r²SCAN run on rhombohedral Zn₂Sc₂O₅ (R3m, no. 160) finished: lattice thermal conductivity along a at 300 K by the Boltzmann equation in r2SCAN = 11.79 W/(m K), lattice thermal conductivity along b at 300 K by the Boltzmann equation in r2SCAN = 11.79 W/(m K), lattice thermal conductivity along c at 300 K by the Boltzmann equation in r2SCAN = 8.13 W/(m K), free path beyond which half of the heat is carried at 300 K by the Boltzmann equation in r2SCAN = 32.6 nm, mean lattice thermal conductivity with one isotope of each element at 300 K by the Boltzmann equation in r2SCAN = 10.75 W/(m K), share of the heat-carrying phonons' scattering that is by four-phonon collisions at 300 K by the Boltzmann equation in r2SCAN = 8.8 %
r²SCAN run on orthorhombic distrontium germanide (Pnma, no. 62) finished: lattice thermal conductivity along a at 300 K by the Boltzmann equation in r2SCAN = 1.17 W/(m K), lattice thermal conductivity along b at 300 K by the Boltzmann equation in r2SCAN = 1.23 W/(m K), lattice thermal conductivity along c at 300 K by the Boltzmann equation in r2SCAN = 1.26 W/(m K), free path beyond which half of the heat is carried at 300 K by the Boltzmann equation in r2SCAN = 10.5 nm, mean lattice thermal conductivity with one isotope of each element at 300 K by the Boltzmann equation in r2SCAN = 1.23 W/(m K), share of the heat-carrying phonons' scattering that is by four-phonon collisions at 300 K by the Boltzmann equation in r2SCAN = 9.0 %
r²SCAN run on scheelite-type LuVO4 (I41/a) finished: lattice thermal conductivity along a at 300 K by the Boltzmann equation in r2SCAN = 6.73 W/(m K), lattice thermal conductivity along b at 300 K by the Boltzmann equation in r2SCAN = 6.73 W/(m K), lattice thermal conductivity along c at 300 K by the Boltzmann equation in r2SCAN = 5.42 W/(m K), free path beyond which half of the heat is carried at 300 K by the Boltzmann equation in r2SCAN = 34.2 nm, mean lattice thermal conductivity with one isotope of each element at 300 K by the Boltzmann equation in r2SCAN = 6.30 W/(m K), share of the heat-carrying phonons' scattering that is by four-phonon collisions at 300 K by the Boltzmann equation in r2SCAN = 2.8 %; vs experiment: LuVO4 (zircon type, I41/amd): thermal conductivity = 9.77 W/(m K) (along c)
r2SCAN+rVV10 run on rhombohedral Sr₂SbBr (R-3m, no. 166) finished: lattice thermal conductivity along a at 300 K by the Boltzmann equation in r2SCAN = 0.95 W/(m K), lattice thermal conductivity along b at 300 K by the Boltzmann equation in r2SCAN = 0.95 W/(m K), lattice thermal conductivity along c at 300 K by the Boltzmann equation in r2SCAN = 0.78 W/(m K), free path beyond which half of the heat is carried at 300 K by the Boltzmann equation in r2SCAN = 6.4 nm, mean lattice thermal conductivity with one isotope of each element at 300 K by the Boltzmann equation in r2SCAN = 0.90 W/(m K), share of the heat-carrying phonons' scattering that is by four-phonon collisions at 300 K by the Boltzmann equation in r2SCAN = 20.8 %
r²SCAN run on chalcopyrite BeSnP₂ finished: lattice thermal conductivity along a at 300 K by the Boltzmann equation in r2SCAN = 36.96 W/(m K), lattice thermal conductivity along b at 300 K by the Boltzmann equation in r2SCAN = 36.96 W/(m K), lattice thermal conductivity along c at 300 K by the Boltzmann equation in r2SCAN = 33.02 W/(m K), free path beyond which half of the heat is carried at 300 K by the Boltzmann equation in r2SCAN = 431.6 nm, mean lattice thermal conductivity with one isotope of each element at 300 K by the Boltzmann equation in r2SCAN = 42.16 W/(m K), share of the heat-carrying phonons' scattering that is by four-phonon collisions at 300 K by the Boltzmann equation in r2SCAN = 7.0 %
r²SCAN run on rhombohedral CaCd(CO₃)₂ (R-3, no. 148) finished: lattice thermal conductivity along a at 300 K by the Boltzmann equation in r2SCAN = 3.39 W/(m K), lattice thermal conductivity along b at 300 K by the Boltzmann equation in r2SCAN = 3.39 W/(m K), lattice thermal conductivity along c at 300 K by the Boltzmann equation in r2SCAN = 2.87 W/(m K), free path beyond which half of the heat is carried at 300 K by the Boltzmann equation in r2SCAN = 17.7 nm, mean lattice thermal conductivity with one isotope of each element at 300 K by the Boltzmann equation in r2SCAN = 3.24 W/(m K), share of the heat-carrying phonons' scattering that is by four-phonon collisions at 300 K by the Boltzmann equation in r2SCAN = 22.8 %
r²SCAN run on Cu3TaTe4 (P-43m) finished: lattice thermal conductivity along a at 300 K by the Boltzmann equation in r2SCAN = 4.38 W/(m K), lattice thermal conductivity along b at 300 K by the Boltzmann equation in r2SCAN = 4.38 W/(m K), lattice thermal conductivity along c at 300 K by the Boltzmann equation in r2SCAN = 4.38 W/(m K), free path beyond which half of the heat is carried at 300 K by the Boltzmann equation in r2SCAN = 68.6 nm, mean lattice thermal conductivity with one isotope of each element at 300 K by the Boltzmann equation in r2SCAN = 4.43 W/(m K), share of the heat-carrying phonons' scattering that is by four-phonon collisions at 300 K by the Boltzmann equation in r2SCAN = 7.9 %
r²SCAN run on monoclinic La₂(CN₂)₃ (C2/m, no. 12) finished: lattice thermal conductivity along a at 300 K by the Boltzmann equation in r2SCAN = 3.42 W/(m K), lattice thermal conductivity along b at 300 K by the Boltzmann equation in r2SCAN = 4.36 W/(m K), lattice thermal conductivity along c at 300 K by the Boltzmann equation in r2SCAN = 7.58 W/(m K), free path beyond which half of the heat is carried at 300 K by the Boltzmann equation in r2SCAN = 29.6 nm, mean lattice thermal conductivity with one isotope of each element at 300 K by the Boltzmann equation in r2SCAN = 5.15 W/(m K), share of the heat-carrying phonons' scattering that is by four-phonon collisions at 300 K by the Boltzmann equation in r2SCAN = 19.5 %
r²SCAN run on beta-lutetium pyrosilicate finished: lattice thermal conductivity along a at 300 K by the Boltzmann equation in r2SCAN = 11.00 W/(m K), lattice thermal conductivity along b at 300 K by the Boltzmann equation in r2SCAN = 7.07 W/(m K), lattice thermal conductivity along c at 300 K by the Boltzmann equation in r2SCAN = 9.37 W/(m K), free path beyond which half of the heat is carried at 300 K by the Boltzmann equation in r2SCAN = 69.4 nm, mean lattice thermal conductivity with one isotope of each element at 300 K by the Boltzmann equation in r2SCAN = 9.23 W/(m K), share of the heat-carrying phonons' scattering that is by four-phonon collisions at 300 K by the Boltzmann equation in r2SCAN = 11.0 %; vs experiment: thermal conductivity = 4.4 W/(m K) (295 K)
r²SCAN run on Y2MnO4(AsO4) (I-4m2) (remark: without scattering by spins) finished: lattice thermal conductivity along a at 300 K by the Boltzmann equation in r2SCAN = 8.90 W/(m K), lattice thermal conductivity along b at 300 K by the Boltzmann equation in r2SCAN = 8.90 W/(m K), lattice thermal conductivity along c at 300 K by the Boltzmann equation in r2SCAN = 13.59 W/(m K), mean lattice thermal conductivity with one isotope of each element at 300 K by the Boltzmann equation in r2SCAN = 10.47 W/(m K), lattice thermal conductivity in its best direction at 300 K by the Boltzmann equation in r2SCAN = 13.59 W/(m K)
r²SCAN run on tetragonal Sr₂ZnN₂ (I4/mmm, no. 139) finished: lattice thermal conductivity along a at 300 K by the Boltzmann equation in r2SCAN = 6.69 W/(m K), lattice thermal conductivity along b at 300 K by the Boltzmann equation in r2SCAN = 6.69 W/(m K), lattice thermal conductivity along c at 300 K by the Boltzmann equation in r2SCAN = 8.16 W/(m K), free path beyond which half of the heat is carried at 300 K by the Boltzmann equation in r2SCAN = 23.1 nm, mean lattice thermal conductivity with one isotope of each element at 300 K by the Boltzmann equation in r2SCAN = 7.36 W/(m K), share of the heat-carrying phonons' scattering that is by four-phonon collisions at 300 K by the Boltzmann equation in r2SCAN = 6.9 %
r²SCAN run on rhombohedral In₆TeO₁₂ (R-3, no. 148) finished: lattice thermal conductivity along a at 300 K by the Boltzmann equation in r2SCAN = 4.56 W/(m K), lattice thermal conductivity along b at 300 K by the Boltzmann equation in r2SCAN = 4.56 W/(m K), lattice thermal conductivity along c at 300 K by the Boltzmann equation in r2SCAN = 6.09 W/(m K), free path beyond which half of the heat is carried at 300 K by the Boltzmann equation in r2SCAN = 65.7 nm, mean lattice thermal conductivity with one isotope of each element at 300 K by the Boltzmann equation in r2SCAN = 5.08 W/(m K), share of the heat-carrying phonons' scattering that is by four-phonon collisions at 300 K by the Boltzmann equation in r2SCAN = 15.5 %